Computed values

TiMo₂SnTe₈ (No. 12); SevenNet-0 (machine-learned potential) (remark: without LO-TO splitting); highest-frequency Γ mode without LO–TO splitting 183 cm-1
titanium dioxide-II (No. 60); GGA-PBE (remark: without LO-TO splitting); highest-frequency Γ mode without LO–TO splitting 784 cm-1 [lab value: TiO2 (P42/mnm): highest zone-centre phonon = 828 cm⁻¹ (300 K, polarised Raman)]